CsZn4As3 (P4/mmm): theory against experiment

Volume
- calculated, PET-OMAD-S (machine-learned potential): 22.52 Å³/atom
- calculated, PBEsol: 22.47 Å³/atom
- calculated, r²SCAN+rVV10: 22.74 Å³/atom
- calculated, MACE-MPA-0 (machine-learned potential): 24.29 Å³/atom
- calculated, PBE: 24.1 Å³/atom
- calculated, r2SCAN: 23.29 Å³/atom
- calculated, HSE06: 23.69 Å³/atom
- calculated, LDA: 21.7 Å³/atom
- calculated, MS1: 23.49 Å³/atom
- expt.: 23.08 Å³/atom (200 K, diffraction)

Lattice constant a
- calculated, r2SCAN: 4.172 Å
- calculated, HSE06: 4.202 Å
- expt.: 4.179 Å (200 K, diffraction)

Lattice constant c
- calculated, r2SCAN: 10.69 Å
- calculated, HSE06: 10.73 Å
- expt.: 10.571 Å (200 K, diffraction)